r²SCAN+rVV10 gives C6P2O5 in P321 a volume of 13 Å³/atom.

r²SCAN+D4 gives (HCl)(C6HO2Cl3) in P1 a volume of 16 Å³/atom.

r2SCAN predicts that GdMo2BeB5 in P63/mmc has a volume of 10 Å³/atom.

HSEsol gives chalcopyrite CuAlTe2 a volume of 27 Å³/atom.

PBE predicts that Ti2FeCoSb2 in P-4m2 has a volume of 17 Å³/atom.

r2SCAN gives TbNi2Al5 in Immm a volume of 16 Å³/atom.

PBE predicts that Rb3BiO4 in P2/c has a volume of 20 Å³/atom.

r2SCAN gives KTlOF2 in P4/mmm a volume of 17 Å³/atom.

r2SCAN predicts that Na3Fe2O2S2 in C2/c has a volume of 16 Å³/atom.

PBE predicts that AgBi3Te3S2 in R3m has a volume of 31 Å³/atom.

r²SCAN+rVV10 gives LiOH·2H2O in Ama2 a volume of 8 Å³/atom.

r2SCAN predicts that CuU3N6 in P21/m has a volume of 13 Å³/atom.

r²SCAN+U+rVV10 predicts that ZrMoI2Br4 in C2/m has a volume of 33 Å³/atom.

r2SCAN gives CePtSn in P63mc a volume of 24 Å³/atom. Experiment gives CePtSn (Pna21) a volume of 23.07 Å³/atom (diffraction).

r²SCAN+U gives NiScF6 in C2 a volume of 12 Å³/atom.

PBE predicts that Tm3Pd4Ge4 in Immm has a volume of 19 Å³/atom. When it is measured, the volume is 18.25 Å³/atom (diffraction).

PBE predicts that YPt3Be2 in P6/mmm has a volume of 15 Å³/atom.

r²SCAN+U gives CoSiO3 in C2/c a volume of 10 Å³/atom. When CoSiO3 (Pbca) is measured, the volume is 10.62 Å³/atom (diffraction).

PBE gives MnHf2O5 in Cmcm a volume of 14 Å³/atom.

r²SCAN+U+rVV10 predicts that CsCoWCl6 in P-6m2 has a volume of 30 Å³/atom.

r2SCAN gives Li3SrTaO5 in P-1 a volume of 12 Å³/atom.

PBE gives Ba3BiI3 in Pm-3m a volume of 51 Å³/atom.

r2SCAN predicts that W2Be2Si in I4/mmm has a volume of 13 Å³/atom.

r2SCAN predicts that Cs2Cu2PdO4 in P21/m has a volume of 19 Å³/atom.

r2SCAN gives ZrBe2 in P6/mmm a volume of 14 Å³/atom.

r2SCAN predicts that SrLuCuCoO5 in P4mm has a volume of 12 Å³/atom.

r2SCAN gives SrCaFe2O5 in Pmc21 a volume of 13 Å³/atom.

r²SCAN+U predicts that RbCrHfF7 in C2/m has a volume of 15 Å³/atom.

r2SCAN gives Ac2NiCoO6 in Fm-3m a volume of 12 Å³/atom.

r²SCAN+U predicts that CoF4 in I41/a has a volume of 12 Å³/atom.

r²SCAN+U gives Ba2CuUO6 in I4/mmm a volume of 15 Å³/atom.

r2SCAN predicts that Cs3RbAl4Cl16 in Pmn21 has a volume of 32 Å³/atom.